We ran GGA-PBE on yttrium monotelluride (P6_3/mmc) and found that its volume is 29.5 Å³/atom. Measurements on YTe (Fm-3m) find a volume of 28.57 Å³/atom (diffraction).
We ran GGA-PBEsol on ordered GeZr0.5Ti0.5O3 (I4mm) and found that its volume is 13.2 Å³/atom.
We ran r2SCAN+D4 on ZnSb2 (Pa-3) and found that its volume is 24.6 Å³/atom.
We ran GGA-PBEsol on MgAl4HfN6 (Cm) and found that its volume is 11.5 Å³/atom.
When Hf2TiS6 (C2/m) is calculated with PBE+D3(BJ), the volume is 20.4 Å³/atom.
When beta-MgCl2 (P-3m1) is calculated with rVV10, the volume is 22.3 Å³/atom. In experiments on MgCl2 (P-3m1), the volume is 22.68 Å³/atom (diffraction).
When zinc blende Sn0.5Ge0.5 is calculated with GGA-PBE, the volume is 30.0 Å³/atom.
We ran PET-MAD-S 1.6+D3(BJ) (machine-learned potential) on ordered In0.25Ga0.75P0.5As0.5 (P1) and found that its volume is 22.5 Å³/atom.
We ran PET-OMat-S (machine-learned potential) on PdP2 (C2/c) and found that its volume is 17.1 Å³/atom.
We ran MACE-MPA-0 (machine-learned potential) on ordered Ge0.5Si0.5O2 (C222_1) and found that its volume is 15.7 Å³/atom.
We ran MEAM (force field) on α-yttrium and found that its volume is 33.2 Å³/atom. Measurements on it find a volume of 33.18 Å³/atom (diffraction).
When PdCuSiGe3 (R3m) is calculated with PET-OMat-S (machine-learned potential), the volume is 17.4 Å³/atom.
When TiNiGe2 (Pmn21) is calculated with GGA-PBEsol, the volume is 14.3 Å³/atom.
When HfNbC2 (P-6m2) is calculated with GGA-PBE, the volume is 11.9 Å³/atom.
When ordered W0.75Mo0.25SO (Cm) is calculated with PET-MAD-S 1.6+D3(BJ) (machine-learned potential), the volume is 14.9 Å³/atom.
When zinc blende boron phosphide (F-43m) is calculated with GGA-PBEsol, the volume is 11.6 Å³/atom. When it is measured, the volume is 11.68 Å³/atom (diffraction).
We ran rigid-ion Morse (force field) on cubic SZO and found that its volume is 14.4 Å³/atom. As measured, SrZrO3 (Pnma) has a volume of 13.79 Å³/atom (diffraction).
When ordered Mg0.25Cd0.5Zn0.25O (Pmmm) is calculated with r²SCAN, the volume is 11.6 Å³/atom.
We ran GGA-PBE on HfNiSi (F-43m) and found that its volume is 16.1 Å³/atom.
We ran PET-MAD-S 1.6 (machine-learned potential) on ullmannite-type PdSbTe and found that its volume is 24.1 Å³/atom. Experimentally, it has a volume of 23.27 Å³/atom (diffraction).
When ordered AgAl0.75In0.25Te2 (C2) is calculated with GGA-PBE, the volume is 32.3 Å³/atom.
When ZnCd2Hg3S3Te3 (Cm) is calculated with PET-OMat-S+D3(BJ) (machine-learned potential), the volume is 29.1 Å³/atom.
We ran GGA-PBE on LaIr2As2 (P4/nmm) and found that its volume is 19.0 Å³/atom.
We ran PET-MAD-S 1.6+D3(BJ) (machine-learned potential) on Sn2GeS2Se4 (Cm) and found that its volume is 23.9 Å³/atom.
When GeC7 (P-43m) is calculated with PET-OMat-S (machine-learned potential), the volume is 7.2 Å³/atom.
When ordered Mg0.25Cd0.25Zn0.5S (P3m1) is calculated with PET-MAD-S 1.6 (machine-learned potential), the volume is 21.8 Å³/atom.
We ran SevenNet-0 (machine-learned potential) on HfZrNb3CN4 (Imm2) and found that its volume is 11.6 Å³/atom.
When Nb4CN2 (I4/mmm) is calculated with GGA-PBE, the volume is 12.2 Å³/atom.
When GaAlNP (R3m) is calculated with GGA-PBE, the volume is 15.7 Å³/atom.
When ordered Mg0.5Zn0.5O (Cmmm) is calculated with r²SCAN, the volume is 12.3 Å³/atom.
When ordered Ga0.5Al0.5As0.5Sb0.5 (Pm) is calculated with PET-OMat-S+D3(BJ) (machine-learned potential), the volume is 25.9 Å³/atom.
When SbI3Cl8 (P-1) is calculated with r2SCAN+D3(BJ)-ATM, the volume is 32.0 Å³/atom. In the lab, it shows a volume of 31.29 Å³/atom (diffraction).